Simulation summary

the pyrochlore Er2Pd2O7(331) surface was studied in r²SCAN (remark: may be polar), where its surface formation energy equals 1.84 J/m².
SnMo2O8 (P-3m1, #164) was studied in r²SCAN, where its formation energy per atom equals -1.98 eV atom⁻¹.
Within r²SCAN+rVV10, BiSb3Te6 (R-3m, #166) is found to have a bulk modulus of 30 GPa. In experiments on BiSb3Te6 (alloy, R-3m), the bulk modulus is 39 GPa (ultrasonic pulse-echo).
SrZnSi (P-6m2) was studied in revTPSS, where its atomic volume equals 23.6 A^3/atom.
Sn3Nb5O15 (Cm, #8) was studied in r²SCAN, where its atomic volume equals 14.1 A^3/atom.
Within r²SCAN+rVV10, beta-silver orthomolybdate is found to have an atomic volume of 14.1 A^3/atom. Experiment gives it a volume of 14.45 Å³/atom (298 K, diffraction).
PrPdTl (P-62m, #189) was studied in r²SCAN, where its atomic volume equals 24.0 A^3/atom. Experiment gives PrPdTl (P-62m) a volume of 23.27 Å³/atom (diffraction).
Ti2InSnC (R3m) was studied in r²SCAN, where its bulk modulus equals 117 GPa.
Within r²SCAN, Ti13Sn8N7 (R3m) is found to have a formation energy per atom of -1.11 eV atom⁻¹.
CrW2O6 (P42/mnm) was studied in r²SCAN, where its magnetization M equals 0.00 μB per atom.
NaSr3Ge2Ta2O12 (Pn-3m, #224) was studied in r²SCAN, where its atomic volume equals 11.8 A^3/atom.
Within r²SCAN, CuBe3 (P63/mmc) is found to have a magnetization M of 0.00 μB per atom.